{"formula": "cubic TiP2O7", "sg": "Pa-3", "xc": "r2SCAN with the gap of HSE06, with independent particles", "film k at 193 nm": 0.52, "refractive index n of the film at 193 nm": 1.43}
{"formula": "NaBC", "sg": "P63/mmc", "case": "temperature: 300", "xc": "r2SCAN", "lattice thermal conductivity along [001] at 300 K obtained by solving the BTE with r2SCAN force constants [W/m·K]": 26.55, "r2SCAN isotope effect P = (κ_pure − κ_nat)/κ_nat on the lattice thermal conductivity at 300 K [%]": 11.9}
{"formula": "orthorhombic CoMoTeO6", "sg": "P21212", "experiment": "ordered moment 3.13 μB (for Co, 10 K, powder neutron diffraction)", "xc": "r2SCAN+U+rVV10", "maximum local magnetic moment [μB]": 2.61, "μ_0M_s [T]": 0.00, "lowest energy among non-FM spin configurations, referenced to FM [meV per magnetic atom]": -12}
{"formula": "orthorhombic Si2O3Se", "sg": "Ima2", "xc": "r2SCAN+rVV10", "volume per atom [Å³/atom]": 18.4}
{"formula": "CaCeAs2", "sg": "R-3m", "xc": "r2SCAN", "volume per atom [Å³/atom]": 26.6}
{"formula": "Sc4Se3S", "sg": "Pm-3m", "xc": "r2SCAN+rVV10", "density [g/cm³]": 4.77, "energy relative to the most stable decomposition products [meV/atom]": 67, "cohesive energy [eV/atom]": 5.38, "density of states at the Fermi level [per eV per atom]": 0.57}
{"formula": "tetragonal CuAl2", "sg": "P4/mmm", "experiment": "CuAl2 (θ, I4/mcm): density 4.36 g/cm³", "xc": "r2SCAN+rVV10", "density [g/cm³]": 4.27, "energy relative to the most stable decomposition products [meV/atom]": 99, "cohesive energy [eV/atom]": 3.97, "density of states at the Fermi level [per eV per atom]": 0.23}
{"formula": "triclinic Mg2Ti8N11", "sg": "P-1", "xc": "r2SCAN", "bulk modulus K [GPa]": 244}
{"formula": "γ-Bi2Sn2O7", "experiment": "Bi2Sn2O7 (phase not stated): optical gap 2.75 eV (Tauc plot, hydrothermal powder, UV-vis diffuse reflectance)", "xc": "HSE06", "calculated E_g [eV]": 3.83}
{"formula": "K8Bi3Ta5O24", "sg": "Pm-3m", "xc": "r2SCAN", "formation enthalpy [eV/atom]": -2.29}
{"formula": "orthorhombic ordered Mg0.5Cd0.5Sb", "sg": "P212121", "xc": "r2SCAN+rVV10", "shear modulus [GPa]": 21, "elastic modulus (E) [GPa]": 54}
{"formula": "tetragonal In4Se(110)", "sg": "I4/m", "xc": "r2SCAN+rVV10", "remark": "perhaps lowered by a distortion", "E_surf [J/m²]": 0.41}
{"formula": "monoclinic MgAl2TiN4", "sg": "Pc", "xc": "r2SCAN", "net spin moment [μ_B/atom]": 0.00}
{"formula": "orthorhombic TaRe2B", "sg": "Cmcm", "xc": "r2SCAN, with independent particles", "film k at 365 nm": 3.32, "refractive index n of the film at 365 nm": 3.95}
{"formula": "monoclinic Sc5SbTe5", "sg": "C2/m", "xc": "r2SCAN+rVV10", "bulk modulus K [GPa]": 58}
{"formula": "monoclinic ordered Ga0.5Al0.5BO3", "sg": "P21/c", "xc": "r2SCAN", "density [g/cm³]": 4.46, "cohesive energy [eV/atom]": 6.19}